First-principles data

Crystal  Symmetry  Method  Remark  Highest Γ-point phonon frequency [1/cm]  lab value
Mg4SnGe  P4/mmm  DFT (PBEsol)  without LO-TO splitting  304  -
Al6P2As3Sb  Cm  DFT (PBE)  without LO-TO splitting  397  -
WRuO4  Pmmm  CHGNet 0.3.0 (machine-learned potential)  doubtful: it relaxed to a cell whose proportions differ from the given one's by over 8%; without LO-TO splitting  555  -
anatase-type SnO2  I4_1/amd  DFT (PBEsol)  without LO-TO splitting  722  SnO2 (rutile (cassiterite), P42/mnm): highest zone-centre phonon 773 cm⁻¹ (Raman)